Calculated properties

compound; symmetry; system; theory; volume [Å³/atom]; experiment
orthorhombic GeTeO4; #65; at 10 GPa; PBE; 11.9; -
orthorhombic Nb2CN; #47; ordered variant in Pmmm; PBEsol; 10.8; -
Bi2TiFeO6; Amm2; -3% biaxial strain in the (001) plane; PBE; 15.4; -
monoclinic W4FeNiB4; #12; (100) biaxial strain, ε = +1.5%; MACE-MPA-0 (machine-learned potential); 10.6; -
monoclinic Cd5HgS3Se3; #8; (001) biaxial strain, ε = +3%; PBE; 29.1; -
cubic SrEu3O4; #221; -; PBE; 16.6; -
trigonal TiO2; #154; (11-20) biaxial strain, ε = -1.2%; GFN1-xTB (tight binding); 16.8; unstrained TiO2 (P42/mnm): volume 10.41 Å³/atom (diffraction)
orthorhombic BaCaCd2Si2; #25; -; RPBE; 28.8; -